With PBEsol, we obtain for Hf2SiO [P6_3/mmc] ((0001) biaxial strain, ε = +1.5%) (remark: without LO-TO splitting) a maximum zone-center phonon frequency (no LO-TO splitting) of 449 cm⁻¹.
Calculations on NaScBi2O6 [R3] with PBEsol (remark: without LO-TO splitting) yield a maximum zone-center phonon frequency (no LO-TO splitting) of 544 cm⁻¹.
With r²SCAN, we obtain for Sr2CaO3 [P-3m1] (remark: without LO-TO splitting) a maximum zone-center phonon frequency (no LO-TO splitting) of 478 cm⁻¹.
Calculations on Mg2HgO3 [P-6m2] with PBEsol (remark: without LO-TO splitting) yield a maximum zone-center phonon frequency (no LO-TO splitting) of 565 cm⁻¹.
With EAM (force field), we obtain for Pt4Cu [I4/mmm] (remark: without LO-TO splitting) a maximum zone-center phonon frequency (no LO-TO splitting) of 216 cm⁻¹.
With PET-OMAD-S (machine-learned potential), we obtain for VPdNi2Ge2 [P4mm] (at 10 GPa) (remark: without LO-TO splitting) a maximum zone-center phonon frequency (no LO-TO splitting) of 327 cm⁻¹.
With r2SCAN+D3(BJ), we obtain for SrCaSn2O6 [Imm2] (remark: without LO-TO splitting) a maximum zone-center phonon frequency (no LO-TO splitting) of 768 cm⁻¹.
With PET-OMat-S (machine-learned potential), we obtain for Li3Ga [Fm-3m] ((110) biaxial strain, ε = -2.4%) (remark: without LO-TO splitting) a maximum zone-center phonon frequency (no LO-TO splitting) of 411 cm⁻¹.
Calculations on Mg2BeS3 [Cc] with MACE-MPA-0 (machine-learned potential) (remark: without LO-TO splitting) yield a maximum zone-center phonon frequency (no LO-TO splitting) of 463 cm⁻¹.
Calculations on TiNbMoGe [P4mm] with PBEsol (remark: without LO-TO splitting) yield a maximum zone-center phonon frequency (no LO-TO splitting) of 272 cm⁻¹.
Calculations on ScSbSe [I4/mmm] with SevenNet-0 (machine-learned potential) (remark: without LO-TO splitting) yield a maximum zone-center phonon frequency (no LO-TO splitting) of 175 cm⁻¹.
Calculations on RbAlPH [P6_3mc] with PET-OMat-S (machine-learned potential) (remark: without LO-TO splitting) yield a maximum zone-center phonon frequency (no LO-TO splitting) of 1642 cm⁻¹.
With PET-OMat-S (machine-learned potential), we obtain for HgZn3Se2Te2 [R3m] (remark: without LO-TO splitting) a maximum zone-center phonon frequency (no LO-TO splitting) of 207 cm⁻¹.
With PBEsol, we obtain for LuTlSSe [P-6m2] (remark: without LO-TO splitting) a maximum zone-center phonon frequency (no LO-TO splitting) of 269 cm⁻¹.
Calculations on MgZn4Se5 [I-4m2] with PBEsol (remark: without LO-TO splitting) yield a maximum zone-center phonon frequency (no LO-TO splitting) of 333 cm⁻¹.
With r²SCAN, we obtain for Ta2WSi6 [C222] (remark: without LO-TO splitting) a maximum zone-center phonon frequency (no LO-TO splitting) of 431 cm⁻¹.
Measurements on SiO2 (rutile (stishovite), P42/mnm) find a highest zone-centre phonon of 967 cm⁻¹ (Raman scattering). Calculations on beta-cristobalite SiO2 [I-42d] with PET-OMat-S+D3(BJ) (machine-learned potential) (remark: without LO-TO splitting) yield a maximum zone-center phonon frequency (no LO-TO splitting) of 1082 cm⁻¹.
Calculations on CoNi2AgAl4 [P4/mmm] with PBEsol (remark: without LO-TO splitting) yield a maximum zone-center phonon frequency (no LO-TO splitting) of 352 cm⁻¹.
Calculations on SnSiO4 [Cmmm] (+1% uniaxial strain along [001]) with PBEsol (remark: without LO-TO splitting) yield a maximum zone-center phonon frequency (no LO-TO splitting) of 824 cm⁻¹.
Calculations on Sr3Sc2O6 [I4/mmm] (+2.4% biaxial strain in (001), no Poisson relaxation) with PBEsol (remark: without LO-TO splitting) yield a maximum zone-center phonon frequency (no LO-TO splitting) of 672 cm⁻¹.
Calculations on Sn3Ge5 [Cm] with r²SCAN (remark: without LO-TO splitting) yield a maximum zone-center phonon frequency (no LO-TO splitting) of 262 cm⁻¹.
Measurements on PbWO4 (scheelite, I41/a) find a highest zone-centre phonon of 905 cm⁻¹ (Ag W-O stretch, Raman). With PBEsol, we obtain for PbWO4 [Cmcm] (remark: without LO-TO splitting) a maximum zone-center phonon frequency (no LO-TO splitting) of 875 cm⁻¹.
Calculations on Al2In2N2PAs [Pmm2] ((100) biaxial strain, ε = +2%) with HISS (remark: without LO-TO splitting) yield a maximum zone-center phonon frequency (no LO-TO splitting) of 540 cm⁻¹.
Calculations on chalcopyrite CdSiAs2 [I-42d] with r²SCAN (remark: without LO-TO splitting) yield a maximum zone-center phonon frequency (no LO-TO splitting) of 385 cm⁻¹.